In experiments on MgTe (P63mc), the volume is 33.00 Å³/atom (diffraction). When NiAs-type magnesium telluride is calculated with DFT (PBE), the volume per atom is 26.7 Å^3/atom. When InGaAl2O6 in No. 146 (uniaxial [11-20] strain of -3%) is calculated with optB88-vdW, the electron effective mass m* is 0.31 m₀. We ran DFT (PBE) on B11 TiCu (uniaxial [001] strain of -1%) and found that its average strain perpendicular to the loading direction is 0.371 %. When ordered LuAs0.75P0.25 in No. 221 is calculated with PET-MAD-S 1.6 (machine-learned potential), the incompressibility is 89 GPa.